PBE run on N8 Nb5 Ta2 V1 in P3m1, pressure: 12 GPa finished: V/N = 12.3 Å³/atom
PET-OMat-S (machine-learned potential) run on As2 Ca1 Si2 Zr1 in Imm2 (remark: without LO-TO splitting) finished: top zone-centre optical mode = 325 1/cm
PBE run on Fe1 Mn3 Nd2 Si4 in P-4m2 finished: unit cell dimension a = 3.957 angstrom, c-axis length = 10.42 angstrom
MACE-MPA-0 (machine-learned potential) run on KYCo2O6 in P4/mmm finished: bulk modulus B0 = 142 GPa
PBE run on Al1 Ir1 in Pm-3m, at the lattice parameters of CoAl finished: stiffness matrix element C44 = 246.1 GPa
PBEsol run on nickel (Ni), spin polarisation off finished: relative energy E_rel (FM-initialized state taken as zero) = 52.12 meV per Ni atom
PBE run on Ba2TiSnO6 in P4mm, -0.5% biaxial strain in the (001) plane finished: theoretical bandgap energy = 2.34 eV
PBEsol run on zinc telluride (ZnTe), (001) biaxial strain, ε = +1.6% finished: theoretical bandgap energy = 1.09 eV; vs expt.: unstrained ZnTe (F-43m): band gap = 2.39 eV (2 K)
GFN1-xTB (tight binding) run on Mo4 S3 Se4 Te1 in Pm, +0.5% uniaxial deformation along [010] (remark: doubtful: it relaxed to a cell whose proportions differ from the given one's by over 8%) finished: V/N = 19.2 Å³/atom
PET-OMat-S (machine-learned potential) run on Co3 O6 Pd1 Pt2 in C2/m, pressure: 8 GPa finished: V/N = 10.1 Å³/atom
PBE run on Ca1 Mn1 S3 in P63mc, at the lattice parameters of SrMnS3 finished: average distance from each atom to its closest neighbor = 2.433 angstrom, average distance from the Ca site to its 12 nearest neighbors = 3.358 angstrom
PBEsol run on Ca2TiSnO6 in P4/mmm (remark: doubtful) finished: electron band mass = 0.64 mₑ
PBE+D3(BJ) run on Al2 S1 Se1 in R3m finished: enthalpy of formation = -0.78 eV atom⁻¹
PBE run on HfZr2GeO8 in Cm finished: theoretical minimum direct band gap = 3.719 eV
r²SCAN run on SrSc2B2O7 in R32 finished: enthalpy of formation = -3.20 eV atom⁻¹
PBE run on Ag1 Sb1 Sn8 in C222 finished: enthalpy of formation = 0.09 eV atom⁻¹
PBEsol run on Co3 Ga3 Mn1 Pb1 in R3 finished: magnetization M = 0.64 Bohr magnetons per atom
PBEsol run on NiAs-type SnCu in P63/mmc finished: unit cell dimension a = 4.125 angstrom, c-axis length = 4.972 angstrom, crystal density = 8.262 g/cm^3, average distance from each atom to its closest neighbor = 2.586 angstrom, min. Sn–1NN distance = 2.686 angstrom, maximum first-shell bond length around tin = 2.686 angstrom; vs expt.: a = 4.2, c = 5.1 Å (NiAs type (B8))
LDA run on Al1 In2 N3 in P3m1 finished: V/N = 13.4 Å³/atom
PBE run on Cu3Au-type Ni3Pt finished: DOS within ~0.2 eV of EF = 1.599 states/eV per atom, spin polarization ratio near the Fermi energy = -64.04 %, max. atomic spin moment ms = 0.688 Bohr magnetons
PBE run on Al1 N5 Sc4 in R-3m (remark: doubtful: so small a gap may close between the k-points) finished: theoretical bandgap energy = 0.08 eV
GLLB-SC run on As1 Bi3 S1 Se1 Te4, 2D sheet, at the lattice parameters of Bi3SbSeSTe4 finished: theoretical bandgap energy = 1.31 eV
rVV10 run on Mo1 Re1 S3 Se1 in Pm finished: enthalpy of formation = -0.58 eV atom⁻¹
PBEsol run on cubic germanium selenide finished: enthalpy of formation = -0.24 eV atom⁻¹; vs expt.: GeSe (Pnma): formation enthalpy = -50.3 kJ/mol (298.15 K, fluorine combustion calorimetry)